Computed values

## CuLi2AgS2 (No. 187)
DFT (PBEsol) results
volume: 15.6 Å³/atom

## In5N2As3 (No. 160), +1.6% uniaxial strain parallel to [0001]
PET-OMAD-S (machine-learned potential) results
volume: 22.9 Å³/atom

## Pd4GeSi3 (Pm)
DFT (PBE) results
volume: 15.4 Å³/atom

## AgAuMg2 (No. 225), -1.5% equibiaxial strain in (111)
PET-OMAD-S (machine-learned potential) results
volume: 17.0 Å³/atom

## carborundum (SiC) (No. 186), +1% equibiaxial strain in (0001)
Tersoff (force field) results
volume: 10.5 Å³/atom
experimental value: unstrained SiC (R3m): volume = 10.33 Å³/atom (diffraction)

## MgZnSc4O8 (F-43m), -2.4% uniaxial strain along [001]
DFT (PBEsol) results
volume: 11.8 Å³/atom

## scandium sesquioxide (Sc2O3) (No. 148)
rigid-ion Morse (force field) results
volume: 12.4 Å³/atom
experimental value: Sc2O3 (Ia-3): volume = 11.96 Å³/atom (diffraction)

## CuPt-ordered In0.5Ga0.5Sb
PET-OMat-S (machine-learned potential) results
volume: 33.3 Å³/atom